[DFT (PBE)] GaSc2YN4 (I4/mmm): cell volume per atom = 12.1 Å³/atom
[PET-OMat-S (machine-learned potential)] WHfB (P3m1): cell volume per atom = 14.8 Å³/atom
[DFT (PBEsol)] PtLa3 (P63/mmc): cell volume per atom = 27.5 Å³/atom
[DFT (PBEsol)] Pd2PtFe (Fm-3m), pressurized to 2 GPa: cell volume per atom = 14.2 Å³/atom
[SevenNet-l3i5 (machine-learned potential)] FeAsS (P21/c): cell volume per atom = 14.5 Å³/atom [experiment: volume 14.62 Å³/atom (diffraction)]
[MACE-MPA-0 (machine-learned potential)] Ga2TaNbN4 (P-6m2), P-6m2 order with 40% unlike pairs: cell volume per atom = 10.4 Å³/atom
[DFT (PBEsol)] YNbO4 (I-4m2), -1.2% biaxial strain in the (100) plane: cell volume per atom = 14.3 Å³/atom [experiment: unstrained YNbO4 (C2/c): volume 12.36 Å³/atom (diffraction)]
[DFT (PBE)] Fe2MnSi (R-3m), under biaxial strain of +1.5% in the (11-20) plane (remark: doubtful): cell volume per atom = 11.1 Å³/atom [experiment: unstrained Fe2MnSi (Fm-3m): volume 10.92 Å³/atom (diffraction)]
[DFT (PBEsol)] Ni8GeSi7 (Pm), under biaxial strain of +1.5% in the (100) plane: cell volume per atom = 12.1 Å³/atom
[DFT (PBEsol)] NiPtGe3 (P3m1): cell volume per atom = 16.1 Å³/atom
[rigid-ion Morse (force field)] TiSi3O8 (P3m1): cell volume per atom = 18.5 Å³/atom
[MACE-MPA-0 (machine-learned potential)] Ta2O5 (Pmmn) (remark: doubtful): cell volume per atom = 14.2 Å³/atom [experiment: Ta2O5 (Pmmm): volume 12.73 Å³/atom (diffraction)]
[DFT (PBEsol)] ZnSiN2 (P-6m2): cell volume per atom = 10.0 Å³/atom
[DFT (PBEsol)] TbAs (terbium arsenide) (Fm-3m), under biaxial strain of -0.75% in the (001) plane: cell volume per atom = 23.5 Å³/atom [experiment: unstrained TbAs (Fm-3m): volume 24.69 Å³/atom (diffraction)]
[DFT (PBEsol)] MnP-type PtGe (Pnma), +0.5% biaxial strain in the (001) plane: cell volume per atom = 16.2 Å³/atom [experiment: unstrained PtGe (Pnma): volume 16.14 Å³/atom (diffraction)]
[PET-MAD-S 1.6 (machine-learned potential)] Cu4ScY3 (Im-3m): cell volume per atom = 19.9 Å³/atom